rSCAN gives trigonal AlGaSb2 (space group P3m1) (remark: doubtful: it includes the strain energy of another functional's geometry) a formation energy of -0.26 eV per atom. PBE+D3(BJ) gives a two-dimensional (2D) nanosheet of GaInS2 a lattice parameter along the a axis of 3.728 angstrom, a mean nearest-neighbour (NN) spacing of 2.446 angstrom and a thickness t measured between outermost atomic centres of 4.949 angstrom. r²SCAN predicts that a two-dimensional (2D) nanosheet of SbScSe2Te (remark: doubtful) has a conduction band minimum below the vacuum level of 3.93 eV. PBEsol+D3(BJ) gives a sheet of Tl2O (two layers, turned 180°, Tl over a deeper Tl) an ionization energy of 4.95 eV. GGA-PBE gives monoclinic S3Si2Te (space group C2) an average distance from Si to its 3 nearest neighbors of 2.164 angstrom. PET-MAD-S 1.6+D3(BJ) (machine-learned potential) predicts that monoclinic Ge2S3Te (space group C2) has a bulk elastic modulus of 24 GPa. HSE06@PBE gives a sheet of SnSe2 (two layers, parallel, Se over Se) an ionization energy of 6.37 eV. WC gives rhombohedral C2FeMnO6 (space group R32) (2:2 superlattice) (remark: not the ground state; doubtful: the run may have ended in a false, metastable or unconverged electronic or spin state) a computed VBM–CBM gap of 0.00 eV. r²SCAN predicts that tetragonal Mo3W (space group P4/mmm) has an electronic DOS in a window of about ±0.4 eV centered on the Fermi energy of 0.533 states/eV per atom. HSE06@PBE predicts that a sheet of MoSe2 (two layers, turned 180°, Se over a hollow) has a computed lowest direct band-gap energy E_dir of 2.121 eV. In experiments on CoPt (P4/mmm), the ordered moment is 1.7 μB (for Co, on a powder). GGA-PBE predicts that L10 CoPt (space group P4/mmm) (1 + 1 superlattice) has an electronic DOS in a window of about ±0.4 eV centered on the Fermi energy of 1.181 states/eV per atom, a spin polarization ratio near the Fermi energy of -60.48 % and a maximum site-projected spin moment of 1.939 μB. SevenNet-0+D3(BJ) (machine-learned potential) predicts that AlInGa2SbAs3 (space group P3m1) (3 + 3 superlattice) has a bulk elastic modulus of 54 GPa. GGA-PBEsol predicts that orthorhombic AlAs2Ga3Sb2 (space group Pmm2) (2:2 superlattice) has an average volume per atom of 25.6 Å³ per atom. GGA-PBE gives L12 Ni3Ge (space group Pm-3m) an average volume per atom of 11.5 Å³ per atom. GGA-PBE gives trigonal Cu3IrNiPt (space group P3m1) (1:1 superlattice) a formation energy of 0.01 eV per atom. PET-OMAD-S (machine-learned potential) predicts that tetragonal Ag2AlCu (space group P4/mmm) has a single-crystal elastic constant C44 of 57.86 GPa, a Γ-point frequency of the computational cell's topmost phonon branch of 255.3 1/cm, an isotropic Poisson ratio (VRH) of 0.364, a polycrystalline longitudinal elastic wave velocity v_l of 4.415 km s⁻¹, a v_t (polycrystal) of 2.043 km s⁻¹ and a θ_D^el of 278.8 K. SCAN gives monoclinic AgFLi (space group C2/m) (2:2 superlattice) (remark: doubtful: it includes the strain energy of another functional's geometry) a formation energy of -1.77 eV per atom. Experimentally, YOCl (P4/nmm) has a = 3.903, c = 6.597 Å (PbFCl type). DFT-LDA predicts that YOCl (space group P4/nmm) has a lattice parameter along the a axis of 3.828 angstrom, a c of 6.484 angstrom, a mass per unit volume of 4.907 g/cm^3, a mean nearest-neighbour (NN) spacing of 2.458 angstrom and an average distance from Y to its 4 nearest neighbors of 2.212 angstrom. HSE gives a two-dimensional (2D) nanosheet of MoSeTe (double layer, 180° relative rotation, Te facing a hollow of the other layer) (remark: doubtful) a conduction band minimum below the vacuum level of 4.69 eV. GGA-PBEsol predicts that tetragonal Ba2O6SnTi (space group P4/mmm) has a formation energy of -2.74 eV per atom. GGA-PBE predicts that ScTaO4 (space group Cmmm) has an average volume per atom of 12.2 Å³ per atom. GGA-PBE predicts that monoclinic AlGaNP (space group Pc) (2:2 superlattice) has a mass per unit volume of 3.745 g/cm^3, a mean nearest-neighbour (NN) spacing of 2.058 angstrom, a lattice parameter along the a axis of 5.856 angstrom, a cell length b of 7.050 angstrom, a c of 6.086 angstrom and a β (conventional cell) of 90.03 degrees. PET-MAD-S 1.6 (machine-learned potential) predicts that Li2CuAgF4 (space group P-3m1) (2 + 2 superlattice) has an average volume per atom of 10.2 Å³ per atom. DFT-LDA predicts that monoclinic Nb2Re4TaTi (space group P21/m) (2:2 superlattice) has an electronic DOS in a window of about ±0.4 eV centered on the Fermi energy of 0.586 states/eV per atom.